## fcc Ag
r²SCAN results
a-axis length: 4.103 angstrom
theoretical density: 10.37 g/cm3
average nearest-neighbor distance: 2.901 angstrom
d_min(Ag–any atom): 2.901 angstrom
observed: a = 4.09 Å (fcc), density 10.5 g/cm³ (pure)

## AlIn3As4 in Cc, #9
HSEsol results
remark: doubtful: it includes the strain energy of another functional's geometry
energy relative to the Cm ordering with 42% unlike pairs: 0.007 meV/atom

## Sr2OCl2 in Cmmm, #65
mBJ results
average electron effective mass: 0.82 m_e

## GaSBr in Pmmn
PBE results
reciprocal of the direction-averaged inverse hole effective mass: 0.700 m_e

## Cu2Al3 in P-3m1, #164
PBE results
density of electronic states g(E) within roughly 0.2 eV on either side of the Fermi level: 0.265 states/eV per atom

## half-Heusler BiPtLu
PET-OMAD-S (machine-learned potential) results
cell volume per atom: 23.8 Å^3/atom

## H2MnFeO4 in Pmc21, at 6 GPa
HSE06 results
maximum atom-resolved spin moment: 4.162 μ_B

## GaSc2Y3N6 in P3m1, #156
PET-OMAD-S (machine-learned potential) results
min. optical phonon freq. at Γ (imag. as negative): 69.78 cm⁻¹

## ZnCdSSe in P3m1, #156, at 4 GPa
PET-OMAD-S (machine-learned potential) results
remark: without LO-TO splitting
highest-frequency Γ mode without LO–TO splitting: 341 cm⁻¹

## GaIn3P2As2 in Cm, #8, biaxial ε_∥ = -1%, (001) plane
PBE results
cell volume per atom: 26.2 Å^3/atom

## MoWSe3Te in P3m1, #156
rev-vdW-DF2 results
min. optical phonon freq. at Γ (imag. as negative): 24.94 cm⁻¹

## Nb3NaK2S9 in P3m1, #156
MACE-MPA-0+D3(BJ) (machine-learned potential) results
cell volume per atom: 23.0 Å^3/atom

## ZnMgO2 in P4mm, #99, uniaxial ε_[001] = +1.5%, ε_⊥ = 0
PBEsol results
average nearest-neighbor distance: 2.124 angstrom
shortest Mg nearest-neighbour distance: 2.124 angstrom
d_max from Mg to its first coordination shell: 2.151 angstrom

## HfSe2 in P63/mmc
PBE+D3(BJ) results
heat of formation: -1.15 eV atom⁻¹

## Ti2Si3C5 in R3m, #160
SevenNet-l3i5+D3(BJ) (machine-learned potential) results
C44: 19.23 GPa
Poisson's ratio ν_H in the Hill approximation: 0.364
speed of sound (longitudinal, polycrystalline): 8.003 km s⁻¹
polycrystalline transverse sound velocity: 3.696 km s⁻¹
Debye temperature (elastic): 554.2 K

## AuCoNbY in Amm2, #38
r²SCAN results
d_max from Y to its first coordination shell: 2.835 angstrom

## Cd4SeTe3 in Pmm2, #25, biaxial ε_∥ = -1.5%, (100) plane
r²SCAN results
d_max from Te to its first coordination shell: 2.826 angstrom
ε_⊥ (normal to the (100) plane): 1.480 %

## CoPd in R-3m, -1% uniaxial strain along [0001]
PBE results
magnetic moment per atom: 1.08 μ_B/atom
observed: unstrained CoPd (phase not stated): saturation moment per atom 1.16 μB

## SnSiO4 in C2, #5, at 4.5 GPa
SevenNet-l3i5 (machine-learned potential) results
cell volume per atom: 15.3 Å^3/atom

## TiZr3S8 in Amm2, #38
PBE results
computed minimum vertical band gap: 0.546 eV

## T2-MgAl2C2 in P-3m1, -1.6% biaxial strain in the (11-20) plane
PBEsol results
ε_⊥ (normal to the (11-20) plane): 0.700 %

## Cu2SrO2 in I4_1/amd, #141
revTPSS results
computed minimum vertical band gap: 1.760 eV
observed: band gap 3.3 eV

## ReSrH9 in P6_3/mmc, #194
PBE results
a-axis length: 5.048 angstrom
length of lattice vector c: 9.231 angstrom
theoretical density: 4.612 g/cm3
average nearest-neighbor distance: 1.781 angstrom

## Hg5Se4Te in I-4m2, #119
Stillinger-Weber (force field) results
bulk modulus: 49 GPa

## Pb3S2Se in P3m1, #156
PET-OMat-S (machine-learned potential) results
remark: doubtful: it relaxed to a cell whose proportions differ from the given one's by over 8%
heat of formation: -0.40 eV atom⁻¹

## LaScO3 in P3m1
MACE-MPA-0 (machine-learned potential) results
remark: doubtful: the cell is unstable against strain in DFT
C11: 152.1 GPa
C12: 132.8 GPa
C13: 62.02 GPa
C33: 117.5 GPa
C44: 45.17 GPa

## GaB2N2P in P3m1, #156
GW (G0W0 from PBE) results
computed band gap: 1.76 eV

## Ga3InAs3Sb in Amm2, #38, [010]–[100] shear strain: +3%
SevenNet-0 (machine-learned potential) results
min. optical phonon freq. at Γ (imag. as negative): 49.41 cm⁻¹

## ZrWSe5 in I4mm, at 3 GPa
PBE results
a-axis length: 6.900 angstrom
length of lattice vector c: 11.01 angstrom
theoretical density: 4.243 g/cm3
average nearest-neighbor distance: 2.380 angstrom
shortest Zr nearest-neighbour distance: 2.447 angstrom
d_max from Zr to its first coordination shell: 2.533 angstrom

## AlScN2 in P-3m1, #164, (0001) biaxial strain, ε_∥ = +1.5%, ε_⊥ = 0
PBEsol results
strain energy per atom: 7.639 meV/atom
average in-plane stress (tensile positive): 8.367 GPa

## Sn3Si5 in Cmm2, #35, -2% [100] uniaxial strain
LDA results
strain energy per atom: 3.650 meV/atom
longitudinal stress in uniaxial tension (+) or compression (−): -2.377 GPa

## Sc2BaSi2O8 in P-3, #147, at the lattice parameters of BaAl2Si2O8
PBE results
computed minimum vertical band gap: 4.801 eV